First-principles data

In2NbO8Sb in Cm was studied in MACE-MPA-0 (machine-learned potential), where its formation enthalpy equals -1.9 eV atom⁻¹.
BiO3Sc in P63/mmc was studied in r2SCAN, where its atomic volume equals 15 Å³/atom. When BiO3Sc (C2) is measured, the volume is 13.73 Å³/atom (diffraction).
Within PBE+D3(BJ), tetragonal GeS2 in I-42d is found to have a lattice parameter a of 5.437 angstrom, a unit-cell parameter c of 9.295 angstrom, a mass density of 3.306 g/cc, a nearest-neighbor distance averaged over all atoms of 2.238 angstrom and a minimum distance from Ge to any other atom of 2.238 angstrom. Experimentally, GeS2 (I-42d) has a = 5.48, c = 9.14 Å (II). Experimentally, GeS2 (orthorhombic, Fdd2) has a density of 2.94 g/cm³ (287 K).
Within r2SCAN, N2PbZr in P4/nmm is found to have a mass density of 8.239 g/cc, a nearest-neighbor distance averaged over all atoms of 2.136 angstrom, a lattice parameter a of 4.043 angstrom, a unit-cell parameter c of 8.052 angstrom and a mean Zr-site bond distance (CN = 5) of 2.151 angstrom.
Within PBE, BaO6SrTi2 in Amm2 (+1.5% uniaxial strain along [001]) (remark: doubtful) is found to have a direction-averaged hole mass mh (harmonic mean) of 1.259 m_e.
As4Ga3PSb2 in R3m was studied in PBE+D3(BJ), where its formation enthalpy equals 0.0 eV atom⁻¹.
CuRh in Pm-3m (at 12 GPa) was studied in CHGNet 0.3.0 (machine-learned potential), where its atomic volume equals 13 Å³/atom.
Within PBE, La2SSe2 in P-6m2 is found to have an atomic volume of 35 Å³/atom.
Within PBE+D3(BJ), LiBiO2 in P-6m2 is found to have a formation enthalpy of -1.4 eV atom⁻¹.
rhombohedral Al4C3 in R-3m (+3% biaxial strain in the (0001) plane, other dimensions held) was studied in HSE06, where its computed smallest valence-to-conduction band gap at the same k-point equals 2.831 eV.
An ultrathin sheet of CrGeTe3 (+3.2% biaxial strain in its plane) was studied in LDA, where its computed energy gap equals 0.5 eV.
Within LDA, TaPtSe2Te2 in P2/m is found to have a computed energy gap of 0.0 eV.
Within PBEsol, Co7Cu in C2/m (-1% uniaxial strain along [001]) is found to have an atomic volume of 11 Å³/atom.
Ga2Al2N3As in Cm was studied in r2SCAN, where its D(E) averaged from about 0.2 eV below to about 0.2 eV above EF equals 0.046 states/eV per atom.
Al2AsP in P-4m2 was studied in PET-OMAD-S (machine-learned potential), where its frequency of the lowest Γ-point optical mode (negative values denote imaginary frequencies) equals 79.36 cm^-1.
CrN3NbTi in P3m1 (+2% biaxial strain in the (11-20) plane, other dimensions held) was studied in PBEsol, where its magnetization M equals 0.4 μB/atom.